Computed values

## AsO$_{5}$V [P1, No. 1]
r²SCAN+U results
net magnetic moment: 0.0 μB/atom

## Rb2AgAu [Fm-3m]
DFT-r2SCAN results
formation energy: -0.1 eV/atom

## N$_{4}$Nb$_{2}$ZnZr [Pnnm, No. 58]
DFT-r2SCAN results
density: 7.66 g/cm³
cohesive energy: 6.14 eV/atom
states at Fermi level: 0.02 per eV per atom

## CdMg$_{2}$Sb$_{2}$ [Cm, No. 8]
r²SCAN+rVV10 results
density: 5.10 g/cm³
energy above competing phases: 40 meV/atom
cohesive energy: 2.42 eV/atom
states at Fermi level: 0.03 per eV per atom

## Al$_{3}$Au$_{2}$CuMg$_{3}$ [P$\bar{6}$2m, No. 189]
DFT-r2SCAN results
formation energy: -0.4 eV/atom

## CaF$_{6}$Si [R$\bar{3}$, No. 148]
DFT-r2SCAN results
volume: 13 Å³/atom

## Li2CuAuO4 [P42/mnm]
DD-r²SCANH with spin-orbit coupling results
excess of the least direct gap over the band gap by DD-r2SCANH: 0.50 eV

## Hf6PdSb [Fm-3m]
DFT-r2SCAN results
volume: 21 Å³/atom

## rhombohedral F$_{3}$Fe
DFT-HSE06 results
theoretical band gap: 5.5 eV

## B2SO6 [C2]
DFT-r2SCAN results
formation energy: -1.9 eV/atom

## HISeSr [P6$_{3}$mc, No. 186]
DFT-HSE06 results
theoretical band gap: 4.4 eV

## CuGeMnPd [I$\bar{4}$m2, No. 119]
DFT-r2SCAN results
volume: 14 Å³/atom

## Lu$_{4}$MgNi$_{2}$Y$_{2}$ [Immm, No. 71]
DFT-r2SCAN results
net magnetic moment: 0.0 μB/atom

## Zr$_{4}$Ta$_{3}$C$_{5}$H$_{4}$ [P$\bar{3}$m1, No. 164]
DFT-PBE results
net magnetic moment: 0.0 μB/atom

## InOsO4 [P21/c]
DFT-r2SCAN results
largest altermagnetic splitting: 0.44 eV
mean altermagnetic splitting: 0.066 eV
lead of the best altermagnetic order over the best other: 1.7 meV per magnetic atom

## TbCoGa [Pnma]
DFT-PBE results
bulk modulus: 98 GPa

## H$_{3}$MnNTe [P2$_{1}$/m, No. 11]
r²SCAN+rVV10 results
theoretical least direct gap: 2.45 eV

## AgCaSbO4 [P2/m]
a learned potential, which relaxed it where DFT didn't results
volume, as a learned potential alone relaxes it: 12.98 Å³ per atom
formation energy, as a learned potential alone relaxes it: -1.858 eV per atom
energy above rivals, as a learned potential alone relaxes it: 99 meV per atom

## Br$_{7}$K$_{5}$Rb$_{2}$ [Immm, No. 71]
r²SCAN+rVV10 results
net magnetic moment: 0.0 μB/atom

## CaO [F$\bar{4}$3m, No. 216], no spin
DFT-r2SCAN results
theoretical band gap: 3.8 eV
expt.: CaO (NaCl type, Fm-3m): band gap = 7.0 eV (approximate value)

## BaLaMn$_{2}$O$_{6}$ [R$\bar{3}$, No. 148]
DFT-r2SCAN results
net magnetic moment: 0.4 μB/atom
expt.: BaLaMn2O6 (A-site ordered perovskite, tetragonal, P4/mmm): saturation moment per atom = 0.6 μB (in 5 T field, magnetization)

## GeMn$_{2}$O$_{5}$ [C2/c, No. 15]
r²SCAN+U+rVV10 results
net magnetic moment: 0.0 μB/atom

## As$_{2}$FeLiO$_{7}$ [P2$_{1}$, No. 4]
r²SCAN+U results
formation energy: -1.7 eV/atom

## Li$_{4}$MoO$_{5}$ [I4, No. 79]
the learned potential PET-MAD, at its own relaxed structure and not DFT's results
volume by a learned potential: 8.88 Å³ per atom
formation energy by a learned potential: -2.333 eV per atom
energy above rivals by a learned potential: 22 meV per atom
expt.: Li4MoO5 (P-1): volume = 8.91 Å³/atom (diffraction)